GGA-PBEsol run on PtSiZr (space group Pnma), (001) plane strained biaxially by +0.75% finished: mean atomic volume = 16 Å3/atom [measured: unstrained PtSiZr (Pnma): volume 16.17 Å³/atom (295 K, diffraction)]
optB88-vdW run on HfSSe (space group P-3m1) finished: mean atomic volume = 24 Å3/atom
GGA-PBE run on ordered In0.5Ga0.5S, two-dimensional crystal, keeping the InGaSe2 lattice (remark: doubtful) finished: E_vac − E_CBM = 5.2 eV
RPBE run on InO4PdY (space group I4mm) (remark: doubtful: the gap is so narrow that the bands may be crossed or inverted) finished: computed smallest valence-to-conduction band gap at the same k-point = 0.713 eV